Calculated properties

| Compound | Space group | Case | Theory | Remark | Ionization potential [eV] | measured |
|---|---|---|---|---|---|---|
| zinc-blende CuI (110) surface | - | film thickness 6.3 Å | HSE06+D3(BJ) | - | 5.75 | CuI (F-43m): ionisation energy 6 eV (photoemission threshold) |
| rhombohedral ordered In0.5Ga0.5P0.5Sb0.5 (11-20) surface | R3m, no. 160 | film thickness 4.3 Å | DFT-PBEsol | - | 5.15 | - |
| ZnO (10-10) surface | - | film thickness 11.2 Å | HSE06@PBE | - | 7.34 | ionisation energy 7.82 eV ((10-10) face) |
| rutile (TiO2) | - | (110) slab, film thickness 6.5 Å | DFT-PBEsol | - | 7.54 | ionisation energy 8 eV ((110) face) |
| rhombohedral ordered MgS0.6Se0.4 (11-20) surface | R3m, no. 160 | film thickness 8.2 Å | DFT-PBEsol | - | 6.32 | - |
| rhombohedral MnSnCl6 | R3, no. 146 | two-dimensional crystal, 1L nanosheet | rev-vdW-DF2 | - | 6.57 | - |
| CuPt-ordered GaAs0.5Sb0.5 (11-20) surface | R3m, no. 160 | film thickness 8.3 Å | DFT-PBEsol | - | 4.73 | - |
| trigonal In2CO (11-20) surface | P3m1, no. 156 | film thickness 7.4 Å | revPBE+D3(BJ) | - | 4.77 | - |
| monoclinic Mg3Zn2HgO6 (100) surface | C2, no. 5 | film thickness 4.9 Å | DFT-PBE | - | 5.80 | - |
| CdHfCl6 | R3 | sheet, 3 layers | PBE+D3(BJ) | doubtful: the reference from which the result counts may be unsound | 7.97 | - |
| rock-salt PbSe (110) surface | - | film thickness 13.2 Å | DFT-HSE06 | - | 5.06 | - |
| monoclinic SnSSe | Cm, no. 8 | two-dimensional crystal, 1L nanosheet | PBE+D3(BJ) | doubtful | 6.08 | - |